EuLa3Pt2Al14 (space group Imm2)
functional: PBE+U
atomic volume: 20.9 Å^3/atom

rock-salt InAs (space group Fm-3m)
functional: PBEsol
atomic volume: 22.6 Å^3/atom
measured: InAs (F-43m): volume = 27.79 Å³/atom (diffraction)

zinc blende indium nitride
functional: LAK
atomic volume: 16.2 Å^3/atom
measured: InN (P63mc): volume = 15.39 Å³/atom (diffraction)

Ni2MnGa (space group Fm-3m)
functional: PET-OMat-S (machine-learned potential)
atomic volume: 12.1 Å^3/atom

perovskite BaZrS3 (space group Pnma), +3% biaxial strain in the (100) plane
functional: r2SCAN
atomic volume: 25.4 Å^3/atom

TiSi (space group F-43m), at 12 GPa
functional: PBE+SOC
atomic volume: 20.9 Å^3/atom

GeSi3 (space group Cm), (001)-plane biaxial strain: -3%
functional: PBEsol
atomic volume: 19.8 Å^3/atom

AsNbO4 (space group Pnna)
functional: r2SCAN
atomic volume: 13.4 Å^3/atom

Mo5B2Si (space group I4/mcm)
functional: r2SCAN
atomic volume: 12.6 Å^3/atom
measured: volume = 12.47 Å³/atom (diffraction)

Sn4Ge9Si3 (space group P3m1)
functional: PET-MAD-S 1.6 (machine-learned potential)
atomic volume: 25.3 Å^3/atom

HfGe2TiO8 (space group C2/m), -1% biaxial strain in the (010) plane
functional: PBEsol
atomic volume: 10.4 Å^3/atom

bcc Fe (space group Im-3m)
functional: LDA
atomic volume: 10.6 Å^3/atom
measured: volume = 11.64 Å³/atom (10 K, diffraction)

SnGeTe2 (space group Fd-3m)
functional: PBE
atomic volume: 29.8 Å^3/atom

HgSnN2 (space group R3m), under uniaxial strain of +1.2% in the [11-20] direction
functional: revPBE
atomic volume: 17.6 Å^3/atom

Sc2InGaO6 (space group P-6m2)
functional: PBEsol
atomic volume: 11.9 Å^3/atom

L10 PdHg, (001)-plane biaxial strain: +3%
functional: AM05
atomic volume: 17.2 Å^3/atom
measured: unstrained PdHg (P4/mmm): volume = 16.95 Å³/atom (diffraction)